Calculated properties

formula	functional	volume [Å3/atom]	experiment
marcasite-type OsAs2	r2SCAN	17.1	volume = 16.82 Å³/atom (diffraction)